Task: estimate the PBE result for strontium manganese trioxide (SrMnO3) [#194] ((0001)-layered antiferromagnetic order).
Answer: largest spin moment on one atom 2.229 μB and energy relative to the ferromagnetic start -233.8 meV per Mn atom
As measured, SrMnO3 (Pm-3m) has an ordered moment of 2.6 μB (for Mn, 77 K, neutron diffraction).

Q: What does r²SCAN give for PdCrO2 [#12] (ε_[010] = +3%, uniaxial)?
A: The largest spin moment on one atom is 2.804 μB.
Experiment gives unstrained PdCrO2 (delafossite, R-3m) an ordered moment of 2.2 μB (single crystal, for Cr, 2 K, single-crystal neutron diffraction).

Q: What does HSE06 give for VMoI6 [P-31m]?
A: The largest spin moment on one atom is 2.253 μB.

Task: estimate the PBEsol result for CdNi2O4 [#227] (at the lattice parameters of ZnNi2O4).
Answer: largest spin moment on one atom 0.706 μB

Q: What does r²SCAN give for Li2CrMn2O7 [#2]?
A: The largest spin moment on one atom is 2.940 μB.

Q: What does r²SCAN give for LiNiGaCl6 [#163] (at the lattice parameters of LiPdGaCl6)?
A: The largest spin moment on one atom is 1.627 μB.

Q: What does r²SCAN give for LaAgCrO4 [#129]?
A: The largest spin moment on one atom is 2.400 μB.

Task: estimate the SCAN result for NaCoO2 [Pmmn] (+2% uniaxial strain along [001]).
Answer: largest spin moment on one atom 1.839 μB

Q: What does r²SCAN give for KLiMn3O7 [#69]?
A: The largest spin moment on one atom is 2.910 μB.

Task: estimate the TPSS result for PbFe2SnO6 [R3].
Answer: largest spin moment on one atom 3.776 μB

Task: estimate the rev-vdW-DF2 result for MnHfO2Br2 [#25] (+3.6% strain along [010], no Poisson relaxation).
Answer: largest spin moment on one atom 4.358 μB, energy relative to the unstrained cell 11.49 meV/atom and uniaxial stress, positive in tension 5.029 GPa

Task: estimate the PBEsol result for EuAgBi [P63/mmc] (+3% biaxial strain in the (0001) plane).
Answer: largest spin moment on one atom 6.597 μB, energy relative to the unstrained cell 16.30 meV/atom and mean in-plane stress, positive in tension 3.123 GPa

Task: estimate the r²SCAN result for PbCr3Sn4O12 [#204].
Answer: largest spin moment on one atom 3.720 μB

Q: What does PBE give for SrEuAl8 [#65] (-4.5% (001) biaxial strain)?
A: The largest spin moment on one atom is 6.528 μB, the energy relative to the unstrained cell is 34.70 meV/atom and the mean in-plane stress, positive in tension is -5.872 GPa.

Q: What does r²SCAN give for Mn4VO8 [#12]?
A: The largest spin moment on one atom is 4.450 μB.

Q: What does LDA give for CrBr2 [P-1] (+1% biaxial strain in the (001) plane, other dimensions held)?
A: The largest spin moment on one atom is 4.022 μB.

Q: What does LDA give for AuCrC2O6 [#148] (remark: doubtful)?
A: The largest spin moment on one atom is 2.698 μB.

Task: estimate the PBEsol result for MnP-type FeAs [Pnma] (+1.6% biaxial strain in the (001) plane, other dimensions held).
Answer: largest spin moment on one atom 1.041 μB and mean in-plane stress, positive in tension 5.828 GPa
Measurements on unstrained FeAs (MnP type, Pnma) find an ordered moment of 0.5 μB (for Fe, double-helical spin order).

Task: estimate the PBEsol result for europium(II) titanate (EuTiO3) [#221] (+1.2% (110) biaxial strain).
Answer: largest spin moment on one atom 6.494 μB, energy relative to the unstrained cell 3.390 meV/atom and mean in-plane stress, positive in tension 4.099 GPa

Task: estimate the PBEsol result for ordered K0.5Rb0.5MnF3 [#225].
Answer: largest spin moment on one atom 4.461 μB

Q: What does PBE+D3(BJ) give for VSnS3Se [P3m1] (-3.6% uniaxial strain along [1-100], other dimensions held)?
A: The largest spin moment on one atom is 1.170 μB, the energy relative to the unstrained cell is 10.13 meV/atom and the uniaxial stress, positive in tension is -4.533 GPa.

Task: estimate the r²SCAN result for TlMnFeF6 [#15].
Answer: largest spin moment on one atom 4.570 μB

Task: estimate the PBE+U result for Eu4OBr6 [P63mc].
Answer: largest spin moment on one atom 6.740 μB

Task: estimate the r²SCAN result for Na2MnSiO5 [#129].
Answer: largest spin moment on one atom 2.740 μB

Q: What does PBE+U give for Ag4NiO3 [#15]?
A: The largest spin moment on one atom is 1.750 μB.

Task: estimate the rev-vdW-DF2 result for Sn2FeNbO6 [#25] (ε_[010] = -0.8%, uniaxial).
Answer: largest spin moment on one atom 3.877 μB, energy relative to the unstrained cell 0.309 meV/atom and uniaxial stress, positive in tension -0.855 GPa

Task: estimate the r²SCAN result for Bi4NiGa7O18 [#3].
Answer: largest spin moment on one atom 0.930 μB

Task: estimate the LDA result for nickelous oxide (NiO) [#166].
Answer: largest spin moment on one atom 1.119 μB
Measurements on NiO (R-3m) find an ordered moment of 2 μB (rhombohedral, for Ni, neutron diffraction).

Q: What does PBE+U give for Eu2Ag2Cd [#127]?
A: The largest spin moment on one atom is 6.760 μB.

Task: estimate the mBJ result for manganese metagermanate (MnGeO3) [#161] (at 2.5 GPa) (remark: not the ground state).
Answer: largest spin moment on one atom 4.538 μB
In experiments on MnGeO3 (orthorhombic, Pbca) at ambient pressure, the ordered moment is 4.37 μB (for Mn, 1.1 K, Mn I site).

Task: estimate the AM05+U result for Cd3Cu4O7 [#44].
Answer: largest spin moment on one atom 0.570 μB

Q: What does HSEsol give for SrBiFeMnO6 [#146]?
A: The largest spin moment on one atom is 4.135 μB.